First-principles data

[r²SCAN] FrAuH₃ (I4/mmm): compression modulus = 14 GPa
[r²SCAN] Fe₂Co₃ (C2/m): compression modulus = 198 GPa
[r²SCAN] Ti3NbIn2 (Cmmm): compression modulus = 117 GPa
[r²SCAN] Sc₆As₃P₂S (C2/m): compression modulus = 98 GPa
[r2SCAN+rVV10] Er6NiI10 (P-1): compression modulus = 24 GPa
[r2SCAN+rVV10] PbBrCl (Pnma): compression modulus = 36 GPa
[r²SCAN] ScZr3Co8 (R3m): compression modulus = 159 GPa
[r²SCAN] half-Heusler ZrCoBi: compression modulus = 131 GPa
[r²SCAN] Nb₄C₂BiS (P6̄m2): compression modulus = 165 GPa
[r2SCAN+U] NaBaVF₆ (P312): compression modulus = 52 GPa
[r²SCAN] MoIr5Ga4 (P4/mmm): compression modulus = 262 GPa
[r2SCAN+rVV10] Ba2BiMnS5 (Cmc21): compression modulus = 45 GPa
[r2SCAN+rVV10] Fr₂SnI₆ (Fm3̄m): compression modulus = 14 GPa
[r²SCAN] NbV₃Mo (C2/m): compression modulus = 167 GPa
[r²SCAN] Ba₃AlGe₃ (Imm2): compression modulus = 37 GPa
[r²SCAN] RhPdAs (P-62m): compression modulus = 190 GPa
[r²SCAN] La₂CuRhO₆ (R3̄): compression modulus = 176 GPa
[r²SCAN] boron subphosphide (R3̄m): compression modulus = 207 GPa [experimental value: bulk modulus = 192 GPa (rhombohedral, alpha-boron related, powder, 300 K, synchrotron X-ray diffraction in diamond anvil cell)]
[r²SCAN] LaPtCuAl5 (Imm2): compression modulus = 104 GPa
[r²SCAN] YHfAu₄ (P4/mmm): compression modulus = 139 GPa
[r²SCAN] quartz-type boron phosphate: compression modulus = 96 GPa [experimental value: BPO4 (I-4): bulk modulus = 56 GPa (powder, high-pressure X-ray diffraction)]
[r²SCAN] BaCaGaF₇ (P2/c): compression modulus = 66 GPa
[r²SCAN] Mg₂ZrRh₃ (P3̄m1): compression modulus = 150 GPa
[r²SCAN] Mg₂AgGe₂ (P4/mbm): compression modulus = 67 GPa